First-principles data

In2GaSe3, sheet, +1% uniaxial strain along a shortest lattice vector by GGA-PBEsol → lattice parameter a 3.948 angstrom, cell parameter along the b axis 20.30 angstrom, average nearest-neighbor distance 2.554 angstrom, geometric thickness (center to center of the outermost atoms) 5.504 angstrom, shortest Ga–neighbor distance in the first coordination shell 2.457 angstrom, largest Ga–ligand distance in the first coordination shell 2.500 angstrom
Sn2PbSi (Pmm2, no. 25) by GGA-PBE → lattice parameter a 4.521 angstrom, cell parameter along the b axis 4.587 angstrom, lattice constant c 6.535 angstrom, crystal density 5.792 g cm⁻³, average nearest-neighbor distance 2.748 angstrom, shortest Si–neighbor distance in the first coordination shell 2.690 angstrom
AgCu2Al (R3m, no. 160), at 3 GPa by r²SCAN → lattice parameter a 4.221 angstrom, lattice constant c 20.79 angstrom, crystal density 8.137 g cm⁻³, average nearest-neighbor distance 2.519 angstrom, shortest Cu–neighbor distance in the first coordination shell 2.417 angstrom, largest Cu–ligand distance in the first coordination shell 3.102 angstrom
Zn3P2 (Pn-3m), at 8 GPa by GGA-PBE → lattice parameter a 5.536 angstrom, crystal density 5.052 g cm⁻³, average nearest-neighbor distance 2.397 angstrom, shortest P–neighbor distance in the first coordination shell 2.397 angstrom, largest P–ligand distance in the first coordination shell 2.397 angstrom, ΔV/V_0 -8.630 %; vs expt.: Zn3P2 (P42/nmc) at ambient pressure: density = 4.55 g/cm³ (288 to 298 K)
W3MoS2Se6 (P3m1, no. 156) by PBE+D3(BJ) → lattice parameter a 3.247 angstrom, lattice constant c 25.21 angstrom, crystal density 8.551 g cm⁻³, average nearest-neighbor distance 2.493 angstrom, shortest W–neighbor distance in the first coordination shell 2.419 angstrom, largest W–ligand distance in the first coordination shell 2.538 angstrom
Sb2Te3 (R-3m, no. 166), -2% biaxial strain in the (0001) plane by PBE+D3(BJ) → lattice parameter a 4.189 angstrom, lattice constant c 30.46 angstrom, crystal density 6.740 g cm⁻³, average nearest-neighbor distance 3.017 angstrom, shortest Sb–neighbor distance in the first coordination shell 2.988 angstrom, largest Sb–ligand distance in the first coordination shell 3.135 angstrom; vs expt.: unstrained Sb2Te3 (rhombohedral layered (R-3m), hexagonal cell): a = 4.264 Å; unstrained Sb2Te3 (trigonal, R-3m): density = 6.505 g/cm³
MgCdZnO3 (Cm, no. 8) by GGA-PBE → lattice parameter a 12.27 angstrom, cell parameter along the b axis 3.392 angstrom, lattice constant c 8.154 angstrom, crystal density 5.041 g cm⁻³, average nearest-neighbor distance 2.030 angstrom, conventional-cell β 103.8 °
Na4NiTeO6 (P-1) by PBE+U → lattice parameter a 5.474 angstrom, cell parameter along the b axis 5.738 angstrom, lattice constant c 9.683 angstrom; vs expt.: a = 5.405, b = 5.668, c = 9.565 Å (293 K, X-ray diffraction, on the paper's own axes)
LiAsF6 (R-3) by GGA-PBEsol (remark: doubtful) → lattice parameter a 5.021 angstrom; vs expt.: a = 5.016, c = 13.028 Å (powder XRD)
rhombohedral LaOF (R-3m) by GGA-PBE → lattice parameter a 4.062 angstrom, lattice constant c 20.35 angstrom, crystal density 5.959 g cm⁻³, average nearest-neighbor distance 2.465 angstrom, d_min(La–any atom) 2.402 angstrom; vs expt.: a = 4.052, c = 20.211 Å (powder X-ray diffraction); LaOF (phase not stated): density = 6.02 g/cm³
TiTaWCo9 (P3m1), -2.4% uniaxial strain along [0001] by r²SCAN → lattice parameter a 5.072 angstrom, lattice constant c 6.031 angstrom, crystal density 11.65 g cm⁻³, average nearest-neighbor distance 2.472 angstrom, shortest Co–neighbor distance in the first coordination shell 2.466 angstrom, largest Co–ligand distance in the first coordination shell 2.558 angstrom
FeAu7 (I4/mmm, no. 139), -1% uniaxial strain along [110] by GGA-PBEsol → lattice parameter a 5.694 angstrom, lattice constant c 8.162 angstrom, crystal density 18.01 g cm⁻³, average nearest-neighbor distance 2.847 angstrom, shortest Fe–neighbor distance in the first coordination shell 2.847 angstrom, largest Fe–ligand distance in the first coordination shell 2.875 angstrom
Au4GaPb (R3), at 3 GPa by GGA-PBEsol → lattice parameter a 5.407 angstrom, lattice constant c 13.44 angstrom, crystal density 15.59 g cm⁻³, average nearest-neighbor distance 2.769 angstrom, shortest Ga–neighbor distance in the first coordination shell 2.734 angstrom, largest Ga–ligand distance in the first coordination shell 2.734 angstrom
VSnS4, 2D sheet by GGA-PBEsol → lattice parameter a 3.403 angstrom, cell parameter along the b axis 6.224 angstrom, average nearest-neighbor distance 2.395 angstrom, geometric thickness (center to center of the outermost atoms) 2.864 angstrom, shortest V–neighbor distance in the first coordination shell 2.354 angstrom, largest V–ligand distance in the first coordination shell 2.380 angstrom
CaHfNi2C2 (P-4m2, no. 115), -2% biaxial strain in the (001) plane by LDA → lattice parameter a 3.458 angstrom, lattice constant c 6.639 angstrom, crystal density 7.531 g cm⁻³, average nearest-neighbor distance 1.954 angstrom, shortest C–neighbor distance in the first coordination shell 1.731 angstrom, largest C–ligand distance in the first coordination shell 1.731 angstrom
In2GeSiO7 (Cm, no. 8), +3.6% biaxial strain in the (001) plane by GGA-PBE → lattice parameter a 6.963 angstrom, cell parameter along the b axis 9.182 angstrom, lattice constant c 4.740 angstrom, crystal density 5.004 g cm⁻³, average nearest-neighbor distance 1.784 angstrom, shortest Ge–neighbor distance in the first coordination shell 1.752 angstrom
Cd3In (Immm, no. 71), +0.8% uniaxial strain along [100] by GGA-PBEsol → lattice parameter a 2.949 angstrom, cell parameter along the b axis 5.539 angstrom, lattice constant c 11.09 angstrom, crystal density 8.292 g cm⁻³, average nearest-neighbor distance 2.949 angstrom, shortest In–neighbor distance in the first coordination shell 2.949 angstrom
NaFeO2 (C2/m), +2% biaxial strain in the (001) plane by GGA-PBEsol → lattice parameter a 5.436 angstrom, lattice constant c 5.548 angstrom, crystal density 4.306 g cm⁻³, ε_⊥ (normal to the (001) plane) -1.188 %; vs expt.: unstrained NaFeO2 (phase not stated): density = 4.05 g/cm³
PbSi5Ge4C2 (Cm, no. 8), +1% biaxial strain in the (001) plane by r²SCAN → lattice parameter a 16.59 angstrom, cell parameter along the b axis 3.771 angstrom, lattice constant c 7.458 angstrom, crystal density 4.834 g cm⁻³, average nearest-neighbor distance 2.148 angstrom, shortest Pb–neighbor distance in the first coordination shell 2.392 angstrom
Hf3Nb2Al3 (P6_3/mcm, no. 193) by GGA-PBEsol → lattice parameter a 8.021 angstrom, lattice constant c 5.279 angstrom, crystal density 9.058 g cm⁻³, average nearest-neighbor distance 2.756 angstrom
In2SeS (Pmn2_1, no. 31) by GGA-PBE → lattice parameter a 4.089 angstrom, cell parameter along the b axis 10.86 angstrom, crystal density 5.128 g cm⁻³, average nearest-neighbor distance 2.608 angstrom
InGaAl2P4 (P-42m, no. 111) by GGA-PBE → lattice parameter a 5.622 angstrom, lattice constant c 5.600 angstrom, crystal density 3.400 g cm⁻³, average nearest-neighbor distance 2.414 angstrom, shortest In–neighbor distance in the first coordination shell 2.536 angstrom, largest In–ligand distance in the first coordination shell 2.536 angstrom
Mn2NiAuSb2 (R3m, no. 160) by GGA-PBE → lattice parameter a 4.353 angstrom, lattice constant c 21.65 angstrom, crystal density 8.537 g cm⁻³, average nearest-neighbor distance 2.592 angstrom, shortest Au–neighbor distance in the first coordination shell 2.717 angstrom, largest Au–ligand distance in the first coordination shell 2.845 angstrom
hcp Ir (P63/mmc), at 15 GPa by r²SCAN → lattice parameter a 2.702 angstrom, lattice constant c 4.379 angstrom, crystal density 23.06 g cm⁻³, average nearest-neighbor distance 2.688 angstrom, shortest Ir–neighbor distance in the first coordination shell 2.688 angstrom, largest Ir–ligand distance in the first coordination shell 2.702 angstrom; vs expt.: Ir (fcc, Fm-3m) at ambient pressure: density = 22.42 g/cm³ (293 K)
La2YLuO6 (P3m1, no. 156), +0.5% uniaxial strain along [0001] by GGA-PBE → lattice parameter a 3.794 angstrom, lattice constant c 12.12 angstrom, crystal density 7.010 g cm⁻³, average nearest-neighbor distance 2.317 angstrom, shortest O–neighbor distance in the first coordination shell 2.185 angstrom, largest O–ligand distance in the first coordination shell 3.132 angstrom
TiPtSi (Pnma, no. 62) by GGA-PBE → lattice parameter a 6.371 angstrom, cell parameter along the b axis 3.815 angstrom, lattice constant c 7.396 angstrom, crystal density 10.01 g cm⁻³, average nearest-neighbor distance 2.484 angstrom; vs expt.: a = 6.335, b = 3.801, c = 7.336 Å (powder XRD, on the paper's own axes)
MnFe3Ni3Co (Pmm2, no. 25), at 6 GPa by GGA-PBEsol → lattice parameter a 3.972 angstrom, cell parameter along the b axis 7.959 angstrom, lattice constant c 5.377 angstrom, crystal density 8.938 g cm⁻³, average nearest-neighbor distance 2.375 angstrom, shortest Co–neighbor distance in the first coordination shell 2.382 angstrom
Co3Nb4O13 (R3m, no. 160) by PBE+U → lattice parameter a 7.425 angstrom, lattice constant c 19.19 angstrom
TaWMoN3 (P3m1, no. 156), +2% biaxial strain in the (0001) plane by GGA-PBE → lattice parameter a 2.965 angstrom, lattice constant c 8.526 angstrom, crystal density 12.86 g cm⁻³, average nearest-neighbor distance 2.209 angstrom, shortest Mo–neighbor distance in the first coordination shell 2.233 angstrom, largest Mo–ligand distance in the first coordination shell 2.245 angstrom
TiV2Au5 (Ibam) by GGA-PBE → lattice parameter a 5.787 angstrom, cell parameter along the b axis 11.49 angstrom, lattice constant c 8.122 angstrom
wurtzite CdSe (P6_3mc, no. 186), at 2 GPa by LDA → lattice parameter a 4.207 angstrom, lattice constant c 6.882 angstrom, crystal density 6.026 g cm⁻³, average nearest-neighbor distance 2.577 angstrom, shortest Se–neighbor distance in the first coordination shell 2.577 angstrom, largest Se–ligand distance in the first coordination shell 2.581 angstrom; vs expt.: CdSe (P63mc) at ambient pressure: density = 5.66 g/cm³; CdSe (hexagonal, P63mc) at ambient pressure: a = 4.3, c = 7.02 Å (single crystal)
AgAu2Sb (R-3m), at 4.5 GPa by r²SCAN → lattice parameter a 4.735 angstrom, lattice constant c 23.59 angstrom, crystal density 13.57 g cm⁻³, average nearest-neighbor distance 2.844 angstrom, first-shell ⟨d⟩ at the Au site 3.019 angstrom